{"compound": "Ge7C", "space_group": "Amm2", "system": "-0.8% biaxial strain parallel to (001)", "method": "DFT (LDA)", "DOS within ~0.2 eV of EF [states/eV per atom]": 0.090, "ΔE vs. the undeformed cell [meV per atom]": 1.214, "mean biaxial stress (tension positive) [GPa]": -1.281}
{"compound": "Zn4SiGeO8", "space_group": "F-43m", "method": "DFT (PBEsol)", "lowest zone-center optical phonon frequency (negative if imaginary) [1/cm]": 93.55, "⟨ε∞⟩": 4.320, "isotropically averaged refractive index n(λ → ∞)": 2.078, "birefringence (ne − no)": 0.000}
{"compound": "SrYZn", "space_group": "I4/mmm", "method": "hybrid DFT (HSE06)", "DOS within ~0.2 eV of EF [states/eV per atom]": 1.135}
{"compound": "PbSe2", "space_group": "I4/mcm", "system": "-0.75% biaxial strain parallel to (001)", "method": "DFT (LDA)", "cell volume per atom [Å³ per atom]": 25}
{"compound": "ScVF6", "space_group": "Fm-3m", "method": "DFT (PBEsol)", "remark": "doubtful: the cell and its end members may not have kept one structure", "VF3–ScF3 mixing energy (Pm-3m endmembers as reference) [meV per atom]": 20.26}
{"compound": "W2NbCN2", "space_group": "Imm2", "system": "at the lattice parameters of Ta2NbCN2", "method": "hybrid DFT (HSE06)", "calculated electronic band gap [eV]": 0.0}
{"compound": "Ta2TiSi3C6", "space_group": "P3m1", "system": "under +2.4% shear between [0001] and [11-20]", "method": "HISS", "DOS within ~0.4 eV of EF [states/eV per atom]": 0.233, "ΔE vs. the undeformed cell [meV per atom]": 1.147, "tangential stress [GPa]": 1.515}
{"compound": "Ga2STe2", "space_group": "Imm2", "method": "hybrid DFT (HSE06)", "formation energy from the elements [eV/atom]": -0.5}
{"compound": "MgPbSe2", "space_group": "P-3m1", "method": "optB88-vdW", "mh* (harmonic average over directions) [m₀]": 0.252, "modulus of rigidity (Hill average) [GPa]": 26.91, "VRH-averaged elastic modulus E [GPa]": 68.95, "second-order elastic constant C11 [GPa]": 85.70, "second-order elastic constant C12 [GPa]": 34.32}
{"compound": "ScPd2AgGa2", "space_group": "P-3m1", "method": "DFT (r2SCAN)", "formation energy from the elements [eV/atom]": -0.6}
{"compound": "ScZrW4", "space_group": "F-43m", "system": "-0.75% biaxial strain parallel to (111)", "method": "DFT (r2SCAN)", "length of lattice vector a [Å]": 7.593, "volumetric mass density [g/cm3]": 13.22, "nearest-neighbor distance averaged over all atoms [Å]": 2.827, "shortest W–neighbor distance in the first coordination shell [Å]": 2.666, "longest W bond length in the first coordination shell [Å]": 2.703, "lattice strain perpendicular to the (111) planes [%]": 0.652}
{"compound": "GaVO4", "space_group": "F-43m", "method": "hybrid DFT (HSE06)", "calculated electronic band gap [eV]": 5.2}
{"compound": "Ru2Cu", "space_group": "R32", "method": "DFT (PBEsol)", "bulk resistivity at room temperature [μΩ-cm]": 85}
{"compound": "Nb2InB2", "space_group": "Cmmm", "method": "DFT (r2SCAN)", "volumetric mass density [g/cm3]": 7.745, "nearest-neighbor distance averaged over all atoms [Å]": 2.236, "length of lattice vector a [Å]": 3.008, "unit-cell edge length b [Å]": 14.47, "unit-cell parameter c [Å]": 3.175, "mean distance d_avg of the 6 nearest atoms from the Nb site [Å]": 2.377}
{"compound": "MgSnZn2Te4", "space_group": "I-4", "system": "at the lattice parameters of CdSnZn2Te4", "method": "HSE12+SOC", "calculated smallest valence-to-conduction band gap at the same k-point [eV]": 1.917}
{"compound": "Pd5Ni", "space_group": "P4/mmm", "method": "DFT (PBEsol)", "length of lattice vector a [Å]": 2.721, "unit-cell parameter c [Å]": 11.29, "volumetric mass density [g/cm3]": 11.74, "nearest-neighbor distance averaged over all atoms [Å]": 2.642}
{"compound": "In3BSb4", "space_group": "I-42m", "method": "DFT (PBEsol)", "modulus of rigidity (Hill average) [GPa]": 26.64, "VRH-averaged elastic modulus E [GPa]": 68.30, "second-order elastic constant C11 [GPa]": 76.97, "second-order elastic constant C12 [GPa]": 38.91, "second-order elastic constant C13 [GPa]": 40.48, "second-order elastic constant C33 [GPa]": 75.88}
{"compound": "Ba4SiGeO8", "space_group": "Pmn21", "method": "r²SCAN-L", "calculated electronic band gap [eV]": 4.7}
{"compound": "GeSeTe", "space_group": "C2/m", "method": "rVV10", "cell volume per atom [Å³ per atom]": 28}
{"compound": "HfGeO4", "space_group": "Pmmm", "measured": "HfGeO4 (I41/a): volume 10.34 Å³/atom (diffraction)", "method": "DFT (r2SCAN)", "cell volume per atom [Å³ per atom]": 11}
{"compound": "Ba2ScBiO6", "space_group": "R-3", "system": "under biaxial strain of +2% in the (0001) plane, other dimensions fixed", "method": "hybrid DFT (HSE06)", "lowest zone-center optical phonon frequency (negative if imaginary) [1/cm]": 34.76}
{"compound": "ScRh2CuB", "space_group": "P4/mmm", "method": "DFT (PBEsol)", "cell volume per atom [Å³ per atom]": 13}
{"compound": "BaGaBO3F2", "space_group": "P63/m", "system": "at the lattice parameters of BaAlBO3F2", "method": "hybrid DFT (HSE06)", "calculated smallest valence-to-conduction band gap at the same k-point [eV]": 7.719}
{"compound": "LaTi2PdIr", "space_group": "I4mm", "method": "vdW-DF-cx", "DOS within ~0.2 eV of EF [states/eV per atom]": 0.778}
{"compound": "HfTa2MoO6", "space_group": "R3", "method": "PET-OMat-S (machine-learned potential)", "second-order elastic constant C11 [GPa]": -15.28, "second-order elastic constant C12 [GPa]": 308.4, "second-order elastic constant C13 [GPa]": 181.0, "second-order elastic constant C33 [GPa]": 245.6, "second-order elastic constant C44 [GPa]": 60.57}
{"compound": "PtSb2", "space_group": "Fm-3m", "measured": "PtSb2 (Pa-3): volume 22.28 Å³/atom (diffraction)", "method": "HSE12s+SOC", "cell volume per atom [Å³ per atom]": 24}
{"compound": "Ba2LuAuO6", "space_group": "Fm-3m", "method": "DFT (r2SCAN)", "electron band mass [m₀]": 0.44}
{"compound": "CsTaF6", "space_group": "Fm-3m", "method": "PET-MAD-S 1.6 (machine-learned potential)", "cell volume per atom [Å³ per atom]": 29}
{"compound": "ZrTi2VGe2", "space_group": "P4mm", "method": "DFT (PBEsol)", "lowest zone-center optical phonon frequency (negative if imaginary) [1/cm]": 105.4, "300 K lattice-scattering resistivity in the basal plane [μΩ-cm]": 37.01, "phonon-limited electrical resistivity ρc at 300 K [μΩ-cm]": 95.56, "e-ph coupling constant": 0.459, "300 K electron mean free path [nm]": 2.846}
{"compound": "Rb2LiIrI5Br", "space_group": "Cm", "method": "DFT (r2SCAN)", "electron band mass [m₀]": 0.90}
{"compound": "SiSn", "space_group": "Imm2", "system": "pressurized to 1 GPa", "method": "DFT (PBEsol)", "calculated electronic band gap [eV]": 0.0}
{"compound": "Y2Ni8SnGe", "space_group": "Immm", "method": "DFT (r2SCAN)", "formation energy from the elements [eV/atom]": -0.4}